Computed values

BSe, two-dimensional structure, 2L, θ = 180°, Se-over-hollow registry; LDA; electron affinity χ: 3.34 eV
magnesium gallium sulfide Mg2Ga2S5, two-dimensional structure; LDA; electron affinity χ: 4.38 eV
Pb2Mg2Sn2Te3Se3 [Pm], 1/1 superlattice; rMS-RPBEl (remark: doubtful: it includes the strain energy of another functional's geometry); heat of formation: -0.53 eV per atom
NbMoSe4 [R3m], 2 + 2 superlattice; r2SCAN+D3(BJ); heat of formation: -0.85 eV per atom
Hf-Zr-Pt-Pd compound Hf3Zr3PtPd [R3], 1/1 superlattice; PET-OMat-S (machine-learned potential); Debye temperature from elastic constants: 201.1 K
Mn-Ir-Pt compound MnIrPt2 [P4/mmm]; PET-OMat-S (machine-learned potential) (remark: not the ground state); V/N: 14.7 A^3/atom
K2RuI6 [Fm-3m]; PBEsol; maximum local spin moment: 1.167 μ_B
YCoFeSi2 [I-4m2]; WC; N(E) within ~0.4 eV of E_F: 0.569 states/eV per atom
zirconium selenide ZrSe2 [R3m]; HISS; calculated bandgap energy: 0.85 eV [lab value: ZrSe2 (P-3m1): band gap = 1.2 eV]
Ag2SnAsSe2S2 [P1], 1/1 superlattice; r²SCAN; average nearest-neighbor distance around S (CN = 6): 2.781 Å
RbTlF2 [Pmmn], 2 + 2 superlattice; r2SCAN+rVV10 (remark: doubtful); m_e*: 0.53 mₑ
cubic antiperovskite Ca3SnO; r²SCAN; V/N: 22.5 A^3/atom [lab value: volume = 22.59 Å³/atom (diffraction)]
NaCl-type CdTe; TPSS; V/N: 28.3 A^3/atom [lab value: CdTe (F-43m): volume = 34.01 Å³/atom (diffraction)]
CrCu3 [Pm-3m]; rMS-RPBEl (remark: not the ground state; doubtful); heat of formation: 0.17 eV per atom
vanadium cobalt nickel silicide V2CoNiSi2 [P-6m2], 1/1 superlattice; vdW-DF3-opt1; N(E) within ~0.4 eV of E_F: 1.004 states/eV per atom
TaTiCo6 [P4/nmm], 2 + 2 superlattice; r²SCAN (remark: doubtful); magnetic moment per atom: 0.67 Bohr magnetons per atom